DFT results

WNbCrN3 (space group Imm2) by optB88-vdW (remark: doubtful: it includes the strain energy of another functional's geometry) → heat of formation -0.82 eV atom⁻¹
ordered Mg<sub>0.2</sub>Cd<sub>0.4</sub>Zn<sub>0.4</sub>O (space group R3m) by DFT (PBE) → heat of formation -1.46 eV atom⁻¹
NiBr<sub>2</sub> (space group P-3m1), initial space group C2/m by LDA (VWN) → calculated energy band gap 0.21 eV [measured: NiBr2 (R-3m): band gap 3.5 eV (single crystal, 100 K, photoconductivity)]
NbW<sub>2</sub>Mo (space group Pm), external pressure of 2 GPa by DFT (PBEsol) → calculated energy band gap 0.00 eV
ZrS<sub>2</sub> (space group P4<sub>2</sub>/nmc) by HSE06 hybrid DFT → calculated E<sub>g</sub> (direct) 1.683 eV
ordered Mg<sub>0.5</sub>Hg<sub>0.5</sub>Se<sub>0.5</sub>Te<sub>0.5</sub> (space group R3m), -4.5% axial strain in the [1-100] direction by HSE06@PBE → calculated E<sub>g</sub> (direct) 0.819 eV
MoReS<sub>4</sub> (space group P-3m1), external pressure of 2 GPa by PBE+D3(BJ) → lattice parameter a 3.121 angstrom, lattice parameter c 23.40 angstrom, theoretical density 6.902 g/cc, average nearest-neighbour interatomic distance 2.389 angstrom, minimum first-shell distance around Mo 2.391 angstrom, maximum distance from Mo to its first-shell neighbors 2.392 angstrom
PbSeO<sub>3</sub>, 2D sheet, under an in-plane biaxial strain of -1.5% by PET-OMat-S (machine-learned potential) → strain-induced change in total energy 1.403 meV per atom, mean in-plane 2D stress (positive = tensile) -0.364 N/m
AgFeO<sub>2</sub> (space group Cmcm) by B3LYP → net magnetic moment μ 0.00 Bohr magnetons per atom
rock-salt BaSe (space group Fm-3m), at 0.5 GPa by DFT (PBEsol) → mean atomic volume 34.7 A^3/atom [measured: BaSe (Fm-3m) at ambient pressure: volume 35.94 Å³/atom (diffraction)]
InTe (space group R3m), on the lattice of InSe by CHGNet 0.3.0+D3(BJ) (machine-learned potential) → lowest Γ-point phonon frequency excluding acoustic modes (imaginary reported as negative) -31.23 1/cm
ScNbN2O (space group Cmmm) by GW (G₀W₀@PBE) → calculated energy band gap 2.13 eV
c-BN, biaxially strained by -1% in the (001) plane by PBE+D4 (remark: without LO-TO splitting) → highest phonon wavenumber at q = 0 (without LO–TO splitting) 1069 1/cm [measured: unstrained BN (zinc blende (cubic), F-43m): highest zone-centre phonon 1056 cm⁻¹ (Raman scattering)]
SrZnVO<sub>4</sub> (space group I4mm) by DFT (PBEsol) → electronic DOS in a window of about ±0.2 eV centered on the Fermi energy 0.496 states/eV per atom, DOS spin polarization near E<sub>F</sub> 72.76 %, maximum local spin moment 0.606 Bohr magnetons
Mn<sub>2</sub>Pt<sub>2</sub>SnSb (space group R3m) by DFT (PBEsol) → electronic DOS in a window of about ±0.2 eV centered on the Fermi energy 0.417 states/eV per atom, DOS spin polarization near E<sub>F</sub> 22.54 %, maximum local spin moment 3.670 Bohr magnetons
HfPtS<sub>4</sub> (space group P2/m) by rev-vdW-DF2 → m<sub>e</sub>* 0.45 m_e